Calculated properties

When Ni3Sn-type Pt3U is calculated with r2SCAN meta-GGA, the max. atomic moment is 1.74 μ_B, the magnetization is 0.31 T, the magnitude of the spin polarization at the Fermi level is 78 % and the min(E_non-FM) − E_FM is 14 meV per magnetic atom. When it is measured, the ordered moment is 0.02 μB (MgCd3 type, for U, approximate value, neutron diffraction).
When Gd2GaTaO7 [Imma] is calculated with r2SCAN meta-GGA, the max. atomic moment is 6.84 μ_B, the magnetization is 0.00 T and the min(E_non-FM) − E_FM is -3 meV per magnetic atom.
We ran r2SCAN meta-GGA on rhombohedral Ba2Zr9C6Bi4 [R-3, #148] (remark: the magnetic order is undecided) and found that its max. atomic moment is 0.05 μ_B, its magnetization is 0.04 T and its magnitude of the spin polarization at the Fermi level is 3 %.
When orthorhombic Bi2PtBa6 [Immm, #71] is calculated with r²SCAN+rVV10, the max. atomic moment is 0.10 μ_B, the magnetization is 0.00 T and the magnitude of the spin polarization at the Fermi level is 0.00 %.
We ran r²SCAN+U on tetragonal NaMn5Al4Si5O24As [I-4c2, #120] (remark: the magnetic order is undecided) and found that its max. atomic moment is 4.36 μ_B, its magnetization is 0.15 T and its min(E_non-FM) − E_FM is -2.4 meV per magnetic atom.
When Y6Zr3NbSn6 [P312] is calculated with r2SCAN meta-GGA (remark: the magnetic order is undecided), the max. atomic moment is 0.33 μ_B, the magnetization is 0.00 T and the magnitude of the spin polarization at the Fermi level is 0.00 %.
When Ca18Mg5PtO24 [P1] is calculated with PBE0, the max. atomic moment is 1.23 μ_B and the magnetization is 0.04 T.
We ran r2SCAN meta-GGA on hexagonal TaMgN2 [P63/mmc, #194] and found that its max. atomic moment is 0.29 μ_B, its magnetization is 0.00 T and its min(E_non-FM) − E_FM is -32.7 meV per magnetic atom.
We ran r²SCAN+rVV10 on triclinic Cs2C14As3 [P-1, #2] (remark: the magnetic order is undecided) and found that its max. atomic moment is 0.07 μ_B, its magnetization is 0.01 T and its magnitude of the spin polarization at the Fermi level is 67 %.
We ran r2SCAN meta-GGA on tetragonal Co3FeLa4Si4 [P-42m, #111] and found that its max. atomic moment is 1.52 μ_B, its magnetization is 0.02 T and its magnitude of the spin polarization at the Fermi level is 30 %.
We ran r2SCAN meta-GGA on hexagonal AlW2C [P63/mmc, #194] (remark: the magnetic order is undecided) and found that its max. atomic moment is 0.10 μ_B, its magnetization is 0.13 T and its magnitude of the spin polarization at the Fermi level is 22 %.
We ran r2SCAN meta-GGA on rhombohedral NiNb [R-3m, #166] (remark: the magnetic order is undecided) and found that its max. atomic moment is 0.56 μ_B, its magnetization is 0.11 T, its magnitude of the spin polarization at the Fermi level is 5 % and its min(E_non-FM) − E_FM is 0.0 meV per magnetic atom.
When orthorhombic In2Fe5Ti6 [Cmmm, #65] is calculated with r2SCAN meta-GGA (remark: the magnetic order is undecided), the max. atomic moment is 1.90 μ_B, the magnetization is 0.10 T and the magnitude of the spin polarization at the Fermi level is 23 %.
We ran r²SCAN+U on orthorhombic TiGdO3 and found that its max. atomic moment is 6.83 μ_B, its magnetization is 1.18 T and its min(E_non-FM) − E_FM is -25 meV per magnetic atom. Experimentally, TiGdO3 (Pnma) has a saturation moment per atom of 1.216 μB (single crystal, 5 K, vibrating-sample magnetometry at 9 T).
We ran r2SCAN meta-GGA on CsSc4FeOsTe2 [Pmm2] and found that its max. atomic moment is 1.62 μ_B, its magnetization is 0.00 T, its magnitude of the spin polarization at the Fermi level is 0.00 % and its min(E_non-FM) − E_FM is -17 meV per magnetic atom.
When ScCo7Ga16 [C2/m] is calculated with r2SCAN meta-GGA, the max. atomic moment is 0.87 μ_B, the magnetization is 0.11 T and the magnitude of the spin polarization at the Fermi level is 48 %.
When tetragonal AlBe4Co5 [P4/mmm, #123] is calculated with r2SCAN meta-GGA, the max. atomic moment is 1.09 μ_B, the magnetization is 0.00 T, the magnitude of the spin polarization at the Fermi level is 0.00 % and the min(E_non-FM) − E_FM is -11 meV per magnetic atom.
When monoclinic Co3LiO6 [C2/m, #12] is calculated with r2SCAN meta-GGA, the max. atomic moment is 0.76 μ_B, the magnetization is 0.00 T and the min(E_non-FM) − E_FM is -8 meV per magnetic atom.
We ran r2SCAN meta-GGA on orthorhombic Co2LaAsN [Cmcm, #63] and found that its max. atomic moment is 1.43 μ_B, its magnetization is 0.00 T, its magnitude of the spin polarization at the Fermi level is 0.00 % and its min(E_non-FM) − E_FM is -20 meV per magnetic atom.
We ran r2SCAN meta-GGA on Co2P [P4/nmm] and found that its max. atomic moment is 1.09 μ_B, its magnetization is 0.00 T, its magnitude of the spin polarization at the Fermi level is 0.00 % and its min(E_non-FM) − E_FM is -19.8 meV per magnetic atom.
We ran r²SCAN+rVV10 on rhombohedral Al7Ga6MoSb7As7 [R3, #146] (remark: the magnetic order is undecided) and found that its max. atomic moment is 1.88 μ_B, its magnetization is 0.05 T, its magnitude of the spin polarization at the Fermi level is 98 % and its min(E_non-FM) − E_FM is -1 meV per magnetic atom.
We ran r2SCAN meta-GGA on tetragonal SnMn8C4 [I4/m, #87] and found that its max. atomic moment is 2.53 μ_B, its magnetization is 1.66 T, its magnitude of the spin polarization at the Fermi level is 35 % and its min(E_non-FM) − E_FM is 57 meV per magnetic atom.
When cubic BiPt63 [Fm-3m, #225] is calculated with r2SCAN meta-GGA (remark: the magnetic order is undecided), the max. atomic moment is 0.24 μ_B, the magnetization is 0.15 T, the magnitude of the spin polarization at the Fermi level is 17 % and the min(E_non-FM) − E_FM is 1 meV per magnetic atom.
We ran r2SCAN meta-GGA on orthorhombic W2V3O12 [Pbcn, #60] and found that its max. atomic moment is 0.52 μ_B, its magnetization is 0.13 T, its magnitude of the spin polarization at the Fermi level is 77 % and its min(E_non-FM) − E_FM is 7 meV per magnetic atom.
We ran r2SCAN meta-GGA on Cu11O3 [I-4m2] (remark: the magnetic order is undecided) and found that its max. atomic moment is 0.15 μ_B, its magnetization is 0.02 T, its magnitude of the spin polarization at the Fermi level is 1 % and its min(E_non-FM) − E_FM is 2 meV per magnetic atom.
We ran r2SCAN meta-GGA on tetragonal Fe2BaB2 [I4/mmm, #139] (remark: the magnetic order is undecided) and found that its max. atomic moment is 1.30 μ_B, its magnetization is 0.00 T, its magnitude of the spin polarization at the Fermi level is 0.00 % and its min(E_non-FM) − E_FM is -0.8 meV per magnetic atom.
We ran r²SCAN+rVV10 on tetragonal VNiAgO4 [P4122, #91] (remark: the magnetic order is undecided) and found that its max. atomic moment is 1.63 μ_B, its magnetization is 0.30 T and its min(E_non-FM) − E_FM is 0.0 meV per magnetic atom.
We ran r2SCAN meta-GGA on tetragonal In2Mn5N5 [I4/mmm, #139] and found that its max. atomic moment is 3.39 μ_B, its magnetization is 0.00 T, its magnitude of the spin polarization at the Fermi level is 0.00 % and its min(E_non-FM) − E_FM is -94 meV per magnetic atom.
We ran r²SCAN+rVV10 on cubic SnIn30EuAs32 [P-43m, #215] (remark: the magnetic order is undecided) and found that its max. atomic moment is 6.68 μ_B, its magnetization is 0.04 T, its magnitude of the spin polarization at the Fermi level is 81 % and its min(E_non-FM) − E_FM is 0.0 meV per magnetic atom.
When rhodonite (MnSiO3) [P-1, #2] is calculated with r²SCAN+U (remark: the magnetic order is undecided), the max. atomic moment is 4.26 μ_B, the magnetization is 0.20 T and the min(E_non-FM) − E_FM is -6 meV per magnetic atom.
When tetragonal IrNa4O5 [I4, #79] is calculated with r2SCAN meta-GGA, the max. atomic moment is 1.03 μ_B, the magnetization is 0.00 T and the min(E_non-FM) − E_FM is -25 meV per magnetic atom.
When rhombohedral Al7Fe9Nb8 [R-3m, #166] is calculated with r2SCAN meta-GGA, the max. atomic moment is 2.45 μ_B, the magnetization is 0.00 T, the magnitude of the spin polarization at the Fermi level is 0.00 % and the min(E_non-FM) − E_FM is -58.2 meV per magnetic atom.